Ti₂N₂O in Cmc2₁ by GGA-PBEsol -> atomic volume 16 A^3/atom
HfSiO₄ in P6̄m2, +2% biaxial (101̄0) strain at constant perpendicular cell length by HSEsol -> computed minimum direct energy gap 6.287 eV
Cd₃HgZnSe₅ in Cm by GGA-PBEsol -> mass density 6.138 g/cm^3, mean nearest-neighbour distance 2.559 angstrom, a-axis lattice constant 22.06 angstrom, lattice parameter b 4.234 angstrom, lattice constant c 6.007 angstrom, conventional unit-cell parameter β 105.8 degrees
HfZr₃O₈ in P4̄m2 by PW91 -> electron band mass 0.88 m₀
Li4NbCu3O8 in C2/m by PBE+U -> magnetization M 0.2 μ_B/atom
TlAlPAs in P3m1 by DFT-LDA -> ΔH_f -0.1 eV per atom
Hf5CuSn3 in P63/mcm, at 2 GPa by GGA-PBEsol -> a-axis lattice constant 8.444 angstrom, lattice constant c 5.719 angstrom, mass density 12.34 g/cm^3, mean nearest-neighbour distance 2.773 angstrom, d_min(Hf–first shell) 2.641 angstrom, longest Hf bond length in the first coordination shell 3.046 angstrom [expt.: Hf5CuSn3 (P63/mcm) at ambient pressure: a = 8.51 Å (X-ray powder diffraction)]
ZrW₂N₃ in Immm, constrained to the ZrTi₂N₃ lattice by WC -> computed electronic band gap 0.0 eV